compound, symmetry, method, calculated Eg [eV], measured
Cs2LiYSb2, P42/nmc, HSE06, 2.05, -
TlAuF4, P4/mbm, an optimally tuned hybrid with spin-orbit coupling, 4.85, -
SrCrTeO6, C2, r2SCAN+U, 1.21, -
Tl2C15F2, No. 1, HSE06, 0.17, -
PbK2O2F2, No. 139, HSE06, 0.13, -
monoclinic lithium zirconium oxide, No. 15, DD-r2SCANH with spin-orbit coupling, 6.75, "smallest direct gap = 5.5 eV (powder, UV-vis diffuse reflectance)"
MgKBr3, No. 160, DD-r2SCANH with spin-orbit coupling, 6.28, -
AuPbSiTe3, No. 12, HSE06, 0.92, -
AuBaLiC4, No. 5, r²SCAN, 2.94, -
BP3N6, No. 4, HSE06, 4.42, -
chalcopyrite MgSiAs2, I-42d, DD-r2SCANH with spin-orbit coupling, 1.99, optical gap = 1.83 eV (at an unstated temperature)
ReAg2F6, No. 162, r²SCAN, 1.45, -
Ga2Si2O7, C2/m, HSE06, 5.74, -
TlV3O12Se2, No. 173, HSE06, 3.95, -
Mn2CuS3, No. 36, r²SCAN, 0.00, -
Al2CuPN4, No. 111, r2SCANh, 2.96, -
Cu2S, Fm-3m, HSE06, 0.34, Cu2S (phase not stated): band gap = 1.2 eV (0 K)
dibarium ferrite (Ba2Fe2O5), No. 15, r2SCAN+rVV10, 1.61, -
Al3AgS5, No. 1, HSE06, 3.83, -
palladium diphosphide (PdP2), No. 15, r²SCAN, 0.56, band gap = 0.65 eV
Cu2MgY2, No. 127, r²SCAN, 0.00, -
gold (Au), -, r²SCAN, 0.00, "band gap = 0 eV (a metal, no gap)"
BaZnSe2, I-42d, HSEsol, 2.37, -
Os2NaK3O9, No. 194, r²SCAN, 0.00, -